Computed values

With DFT (LDA), we obtain for the HfCaNP(112̄0) surface (R3m) (t_film = 7.0 Å) a CBM depth below vacuum of 3.01 eV.
Calculations on indium at the silicon position in PtHfSi (Pnma) (substitution level 1/8) with DFT-PBE yield a substitution energy E_sub of 2.32 eV.
With RPBE, we obtain for the ordered Ga₀.₅Al₀.₅Sb(112̄0) surface (R3m) (t_film = 8.8 Å) an ionization potential of 4.63 eV.
Calculations on the (11-20) surface of CdHgZnSe3 (P3m1) (6.3 Å film) with PET-MAD-S 1.6 (machine-learned potential) yield a surface energy σ of 0.33 J m-2.
With DFT (LDA), we obtain for antimony at the vanadium position in a sheet of VSe₂ (+1.6% in-plane biaxial strain, 1 in 12 substituted) (remark: not the ground state) a DOS within ~0.4 eV of E_F of 0.636 states/eV per atom, a spin polarization near the Fermi level of -1.19 %, a total spin moment per cell of 5.634 Bohr magnetons and a highest spin magnetic moment among all atomic sites of 0.569 Bohr magnetons.
Calculations on Sn₃SSe₅ (P31m) with DFT (LDA) (remark: without LO-TO splitting) yield a highest phonon wavenumber at q = 0 (without LO–TO splitting) of 283 cm-1.
Calculations on the LaI(112̄0) surface (P6₃/mmc) (t_film = 8.0 Å) with PET-OMat-S (machine-learned potential) yield a surface energy σ of 0.49 J m-2.
With DFT-PBE, we obtain for SbTaS₂Se₂ (P6̄m2) (remark: doubtful: it includes the strain energy of another functional's geometry) a formation enthalpy of -0.29 eV per atom.
Calculations on a sheet of VOCl (Pmmn) (2-layer slab) with r2SCAN+rVV10 yield a highest spin magnetic moment among all atomic sites of 1.511 Bohr magnetons.
With HSE06@PBE, we obtain for the (010) surface of AlGaAs2 (Cm) (11.9 Å film) a computed energy band gap of 1.97 eV.
With DFT-PBEsol, we obtain for the (100) surface of La2Sb (I4/mmm) (9.3 Å film) a work function φ of 2.08 eV.
Calculations on Cl substituting for O in CoNiO2 (R-3m) (1 in 14) with DFT-PBE yield a DOS within ~0.4 eV of E_F of 0.576 states/eV per atom, a spin polarization near the Fermi level of -67.72 %, a total spin moment per cell of 6.086 Bohr magnetons and a highest spin magnetic moment among all atomic sites of 2.309 Bohr magnetons.
With DFT (r2SCAN), we obtain for the (001) surface plane of lautite (CuAsS) (t_film = 10.7 Å) a work function φ of 4.95 eV.
Calculations on ordered Cd₀.₅Zn₀.₅Cl₂ (C2/m) with PET-OMat-S+D3(BJ) (machine-learned potential) yield a K_0 of 22 GPa.
Calculations on BiSbSTe2 (Pm) with DFT-PBEsol yield a K_0 of 28 GPa.
Calculations on the AlIn₄PAs₄(112̄0) surface (R3m) (t_film = 8.6 Å) with DFT-PBE yield a surface energy σ of 0.48 J m-2.
Calculations on In2PSb (R3m) with DFT-PBEsol yield a volume of 30.3 Å3/atom.
Calculations on the NiAl₃(111) surface (Pm3̄m) (t_film = 13.3 Å) with DFT-PBE yield a computed energy band gap of 0.00 eV. Measurements on bulk NiAl3 (Pnma) find a band gap of 0 eV (metallic, no gap).
Calculations on AlScSi₂O₇ (C2) with DFT (r2SCAN) yield a m_h* (harmonic average over directions) of 2.509 m_0.
With DFT-PBE, we obtain for hcp Cu (P63/mmc) a volume of 12.1 Å3/atom. As measured, Cu (Fm-3m) has a volume of 11.58 Å³/atom (diffraction).
Calculations on the ordered Mg₀.₅Zn₀.₅O(112̄0) surface (R3̄m) (t_film = 9.0 Å) with PBE0@PBE yield a CBM depth below vacuum of 3.06 eV.
With DFT-PBEsol, we obtain for a neutral antimony monovacancy (next to 4 In) in GaIn₂Sb₃ (P3m1) (relative to the pure elements, supercell of 24 atoms) a formation enthalpy of 2.04 eV.
Calculations on LaCa₄Sr₃ (Im3̄m) with DFT-PBEsol yield a DOS within ~0.4 eV of E_F of 1.457 states/eV per atom, a G_VRH of 9.55 GPa, a Young's modulus (Voigt–Reuss–Hill average) of 24.19 GPa, a largest normal-mode wavenumber at the simulation cell's Brillouin-zone center of 148.7 cm-1 and a mixing energy relative to SrCa and CaLa in the Pm3̄m structure of 22.86 meV per atom.
With DFT-PBE, we obtain for germanium at the indium position in Al₃GaIn₂As₆ (C2/m) (substitution level 1/6) a DOS within ~0.4 eV of E_F of 0.364 states/eV per atom.